Within r2SCANh, trirutile-type NiTa<sub>2</sub>O<sub>6</sub> is found to have a Debye temperature of 506 K.

Within PBE0, rock-salt YbS is found to have a C<sub>33</sub> of 142 GPa, a C<sub>44</sub> of 36.1 GPa and a C<sub>66</sub> of 36.1 GPa.

Within HSE06+D3, Co<sub>3</sub>Al<sub>2</sub>Si<sub>3</sub>O<sub>12</sub> (Ia-3d, No. 230) (remark: D3 may have made this false) is found to have a theoretical E<sub>g</sub> (direct) of 5.06 eV.

In the lab, LaPO4 (P21/c) shows a bulk modulus of 99 GPa (monazite). Within BEEF-vdW, LaPO<sub>4</sub> (P2<sub>1</sub>/c, No. 14) is found to have a K<sub>0</sub> of 99 GPa.

As measured, GaAs (F-43m) has an electronic permittivity of 10.92. zinc-blende GaAs (on the r2SCAN+rVV10 structure) was studied in r2SCAN, where its clamped-ion dielectric permittivity ε(∞) equals 11.5.

Within revPBE, half-Heusler TiPtSn is found to have a formation energy per atom of -0.8 eV/atom.

In the lab, IrSi3 (P63mc) shows a volume of 13.57 Å³/atom (diffraction). IrSi<sub>3</sub> (P6<sub>3</sub>mc, No. 186) was studied in LDA, where its mean atomic volume equals 15 A^3/atom.

Within r2SCANh, RbSn<sub>2</sub>Br<sub>5</sub> (I4/mcm, No. 140) is found to have a mean atomic volume of 34 A^3/atom.

When HfO2 (P21/c) is measured, the volume is 11.53 Å³/atom (diffraction). Within SCAN, monoclinic HfO2 (P21/c) is found to have a mean atomic volume of 11 A^3/atom.

Experimentally, LuPtBi (F-43m) has a Debye temperature of 190 K (cubic half-Heusler, calorimetric, specific heat). half-Heusler LuPtBi was studied in revPBE, where its sound velocity, longitudinal equals 3.32 km/s, its transverse sound speed c<sub>T</sub> equals 1.76 km/s and its Debye temperature equals 199 K.

As measured, GdNi (Cmcm) has a formation enthalpy of -60 kJ/mol (298 K, high temperature calorimetry). Within PBE+D3, GdNi (Cmcm, No. 63) is found to have a formation energy per atom of -0.4 eV/atom.

Within HSE06, K<sub>3</sub>B<sub>6</sub>O<sub>10</sub>Cl (R3m, No. 160) is found to have a formation energy per atom of -2.5 eV/atom.

Within HSE06, corrected for spin-orbit coupling, Bi<sub>3</sub>(TeO<sub>6</sub>)(BO<sub>3</sub>) (P6<sub>3</sub>, No. 173) is found to have a theoretical band gap of 3.7 eV.

When NiGa (Pm-3m) is measured, a = 2.892 Å (diffraction). B2 NiGa (Pm-3m, No. 221) was studied in optB86b-vdW, where its lattice parameter a equals 2.898 angstrom.

Experimentally, RbI (Fm-3m) has a zone-centre TO phonon of 75.4 cm⁻¹. rock-salt RbI (Fm-3m, No. 225) was studied in vdW-DF2, where its zone-centre transverse optical phonon frequency equals 76.7 1/cm.

As measured, ThN (Fm-3m) has a formation enthalpy of -389 kJ/mol (NaCl type). NaCl-type ThN was studied in r2SCAN, where its formation energy per atom equals -1.7 eV/atom.

Ba<sub>3</sub>Cr<sub>2</sub>O<sub>8</sub> (R-3m, No. 166) was studied in HSE06+D3, where its m<sub>spin</sub>(Cr) equals 0.75 μ_B.

As measured, CuCl (F-43m) has a zone-centre TO phonon of 158 cm⁻¹ (zincblende, 40 K). zinc-blende CuCl (F-43m, No. 216) was studied in SCAN, where its zone-centre transverse optical phonon frequency equals 151 1/cm.

As measured, NaGe3P3 (Pmc21) has a volume of 22.51 Å³/atom (93 K, diffraction). NaGe<sub>3</sub>P<sub>3</sub> (Pmc2<sub>1</sub>, No. 26) was studied in rev-vdW-DF2, where its mean atomic volume equals 23 A^3/atom.

In experiments on NaSb (P21/c), the band gap is 0.8 eV (monoclinic, approximate). NaSb (P2<sub>1</sub>/c, No. 14) was studied in HSE06+D3, where its theoretical E<sub>g</sub> (direct) equals 1.13 eV.

In the lab, AgBiP2S6 (P-1) shows a band gap of 1.7 eV (powder, 295 K, diffuse reflectance). Within an optimally tuned hybrid with spin-orbit coupling, AgBiP<sub>2</sub>S<sub>6</sub> (P-1, No. 2) (on the r2SCAN+rVV10 structure) is found to have a theoretical band gap of 1.8 eV.

When Pd2ZrIn (Fm-3m) is measured, a = 6.569 Å (polycrystal, 295 K, powder X-ray diffraction). Within HSE06, L21 Pd<sub>2</sub>ZrIn is found to have a lattice parameter a of 6.576 angstrom.

In the lab, TlSe (I4/mcm) shows a smallest direct gap of 0.99 eV (in the basal plane, polarised optical measurement). tetragonal TlSe (I4/mcm) (on the r2SCAN+rVV10 structure) was studied in PBE0, where its theoretical E<sub>g</sub> (direct) equals 1.67 eV.

Experimentally, ErSi2 (P6/mmm) has a = 3.799, c = 4.089 Å (AlB2 type). hexagonal ErSi<sub>2</sub> was studied in rev-vdW-DF2, where its lattice parameter a equals 4.087 angstrom and its lattice parameter c equals 3.833 angstrom.